Calculated properties

tetragonal CsKWF6 in P4_2/mmc, tetragonal by WC -> formation enthalpy -2.67 eV per atom
rhombohedral PdAuAgIn in R-3m, rhombohedral by MACE-MPA-0 (machine-learned potential) -> elastic tensor component C11 152.4 GPa, elastic tensor component C12 92.72 GPa, elastic tensor component C13 70.84 GPa, elastic tensor component C33 177.7 GPa, elastic tensor component C44 12.26 GPa
rhombohedral NaLiNb2S6 in R3, rhombohedral by GGA-PBE (remark: doubtful) -> εs 48.2
monoclinic Na3AlP2 in C2/c, monoclinic by r2SCAN meta-GGA -> minimum first-shell distance around Al 2.409 Å, distance from Al to its farthest first-shell neighbor 2.409 Å
Na6ZnSn2 in C2/m, +1.2% biaxial strain in the (010) plane by optB88-vdW -> electronic density of states near the Fermi level (within about 0.2 eV) 0.107 states/eV per atom
tetragonal Zn5S4Se in I-4m2, tetragonal by DFT-LDA -> electron band mass 0.14 m_0
rhombohedral PbMg2I6 in R3m, rhombohedral, -0.8% [0001] uniaxial strain by DFT-LDA -> electron band mass 0.48 m_0
tetragonal Mg2HgSeTe2 in I-4m2, tetragonal by PET-MAD-S 1.6 (machine-learned potential) -> average volume per atom 31.7 A^3/atom
tetragonal CSiO4 in I-4, tetragonal by SCAN -> directionally averaged hole effective mass (harmonic mean) 3.617 m_0
cubic barium zirconate in Pm-3m, cubic, +3% equibiaxial strain in (001) by PET-MAD-S 1.6+D3(BJ) (machine-learned potential) -> average volume per atom 15.4 A^3/atom; vs experiment: unstrained BaZrO3 (Pm-3m): volume 14.73 Å³/atom (diffraction)
gallium(II) sulfide, ultrathin sheet, fixed GaSe cell by GGA-PBEsol (remark: doubtful) -> directionally averaged hole effective mass (harmonic mean) 2.022 m_0
monoclinic Ti2SiGe3 in C2, monoclinic by GGA-PBE -> average volume per atom 15.6 A^3/atom
Cu2SnPAs in P4mm by PET-OMat-S (machine-learned potential) -> average volume per atom 20.0 A^3/atom
GST124, ultrathin sheet by PET-MAD-S 1.6 (machine-learned potential) -> average in-plane Young's modulus of the sheet 68.39 N/m
rhombohedral Cd5Hg3S7Se in R3m, rhombohedral, +4.5% [0001] uniaxial strain by GGA-PBE -> average volume per atom 27.4 A^3/atom
monoclinic SnGe4SeTe4 in Cm, monoclinic, +2% equibiaxial strain in (010) by GGA-PBEsol -> strain energy 5.511 meV/atom, mean in-plane normal stress in the tension-positive convention 1.658 GPa